Computed values

Crystal & Space group & Case & Theory & Remark & Result & observed \\
\hline
Ga2InB3N6 & P3m1 & at 4.5 GPa & LDA & - & electron effective mass m* 0.53 m₀ & - \\
GaInNSb & R3m & - & SCAN & - & N(E) within ~0.2 eV of E_F 0.202 states/eV per atom; avg. Fermi velocity v_F 4.441 10⁵ m/s & - \\
NbCrS4 & Cmmm & spin-polarized, FM & revPBE & - & N(E) within ~0.4 eV of E_F 0.453 states/eV per atom; spin polarization near the Fermi level 48.60 %; highest spin magnetic moment among all atomic sites 2.727 μB & - \\
Na6AsPS4Se4 & P1 & -0.5% isotropic strain within the (001) plane & HSE06@PBE & - & calculated E_gap 1.94 eV & - \\
AlN & Fm-3m & - & PBEsol & - & bulk modulus B 263 GPa & bulk modulus 221 GPa (rocksalt) \\
TiLi2TeO6 & R3 & - & revTPSS & - & cell volume per atom 10.0 Å³/atom & - \\
ReW3S4Se4 & P3m1 & at 4 GPa & PBE+D3(BJ) & - & lattice parameter a 3.165 Å; lattice constant c 24.03 Å; ρ 9.418 g/cm³; avg. NN distance r_NN 2.444 Å; W-site bond length averaged over the 6 nearest neighbours 2.457 Å & - \\
Ga3Te2Se & - & atomically thin sheet, +1.5% in-plane biaxial strain & LDA & doubtful & ionization potential 5.36 eV & - \\
Sn4S7Te & R3m & -1% isotropic strain within the (0001) plane & PBEsol & - & strain component in the direction normal to (0001) 0.478 % & - \\
NbTaO5 & P2/m & - & r2SCAN & - & formation energy from the elements -2.98 eV/atom & - \\
Bi2AsSb3Se4Te5 & - & atomically thin sheet, uniaxial strain of -1.2% parallel to the shortest primitive vector & LDA & - & strain energy 0.913 meV atom⁻¹; 2D uniaxial stress σ (positive in tension) -0.847 N/m & - \\
InS & - & atomically thin sheet & TPSS & - & ionization potential 6.47 eV & - \\
wurtzite InSb & P63mc & - & PET-MAD-S 1.6+D3(BJ) (machine-learned potential) & - & bulk modulus B 45 GPa & InSb (zincblende, F-43m): bulk modulus 47 GPa \\
Eu4PdSn & F-43m & - & PBE+U & - & lattice parameter a 14.79 Å & - \\
PtCo3Si4 & R3 & - & GFN1-xTB (tight binding) & without LO-TO splitting & highest Γ-point phonon frequency 391 cm-1 & - \\
Ga2CS & P3m1 & - & PBE+D3(BJ) & - & formation energy from the elements -0.12 eV/atom & - \\
Ti5HfN6 & P-1 & +1.2% isotropic strain within the (100) plane & MACE-MPA-0 (machine-learned potential) & - & cell volume per atom 10.2 Å³/atom & - \\
PbCl2-type BaCl2 & - & - & PET-OMAD-S (machine-learned potential) & - & cell volume per atom 28.4 Å³/atom & volume 29.24 Å³/atom (diffraction) \\
Ga2SeS & - & atomically thin sheet, +2% uniaxial strain along the shortest lattice vector, other dimensions fixed & PBE+D3(BJ) & doubtful & CBM depth below vacuum 3.86 eV & - \\
Sc2In3AlN6 & Pm & +2% uniaxial strain along [100] & SevenNet-l3i5 (machine-learned potential) & - & cell volume per atom 12.0 Å³/atom & - \\
wurtzite HgTe & P6_3mc & at 0.5 GPa & WC & - & cell volume per atom 34.6 Å³/atom & HgTe (F-43m) at ambient pressure: volume 34.01 Å³/atom (diffraction) \\
MoTiC & P3m1 & - & r2SCAN+rVV10 & doubtful: it includes the strain energy of another functional's geometry & formation energy from the elements -0.55 eV/atom & - \\
TaNbP2 & Cm & +1.6% biaxial strain in the (010) plane & PET-OMat-S (machine-learned potential) & - & strain energy 7.692 meV atom⁻¹; mean in-plane stress σ_∥ (positive = tensile) 4.676 GPa & - \\
NiLi2H4 & I4/mmm & - & LDA & - & reciprocal of the direction-averaged inverse hole effective mass 1.956 m₀ & - \\